Computed values

[HSE06@PBE] rhombohedral Zn2HfGeO6 (R3, no. 146), at 4 gigapascals: computed bandgap = 5.15 eV
[DFT (PBEsol)] orthorhombic SnGeO4 (Cmmm, no. 65), [001], [010] shear strain component = +1.8%: average nearest-neighbor distance = 1.924 Å, shortest O nearest-neighbour distance = 1.883 Å, d_max from O to its first coordination shell = 2.080 Å
[r²SCAN+D4] rhombohedral Ga4TeSe2S (R3m, no. 160): electron effective mass m* = 0.15 m_0
[vdW-DF-C09] cubic K2WAgBr6 (Fm-3m, no. 225), at 1 gigapascals: cell volume per atom = 28.4 Å³/atom
[DFT (PBEsol)] orthorhombic Ba2ZrTiO6 (Amm2, no. 38): computed bandgap = 2.70 eV; vs observed: Ba2ZrTiO6 (alloy, Pm-3m): band gap 3.3 eV (diffuse reflectance)
[PET-OMat-S (machine-learned potential)] monoclinic TiNiGe2Si2 (C2, no. 5): cell volume per atom = 14.6 Å³/atom
[DFT (PBEsol)] monoclinic Ga6P3As2Sb (Cm, no. 8): E_f = -0.29 eV per atom
[DFT (PBEsol)] tetragonal Al4AsSb3 (I-42m, no. 121), biaxial ε_∥ = +2.4%, (001) plane: wavenumber of the lowest-lying optical phonon at the Brillouin zone centre (negative if imaginary) = 69.19 1/cm
[SevenNet-0 (machine-learned potential)] cubic NiAgCuAl (F-43m, no. 216): cell volume per atom = 13.6 Å³/atom
[PBE+D3(BJ)] hexagonal tungsten(IV) sulfide (P63/mmc, no. 194), biaxial ε_∥ = +1.2%, (0001) plane: cell volume per atom = 17.7 Å³/atom; vs observed: unstrained WS2 (P63/mmc): volume 17.68 Å³/atom (diffraction)
[DFT-LDA] tetragonal SnGe2S3 (P4/mmm, no. 123): computed bandgap = 0.00 eV
[MS2] L12 Pt3Mn: average DOS within approximately ±0.2 eV of the Fermi level = 0.720 states/eV per atom, spin polarization near the Fermi level = 21.12 %, maximum local spin moment = 3.811 μ_B; vs observed: ordered moment 3.6 μB (for Mn)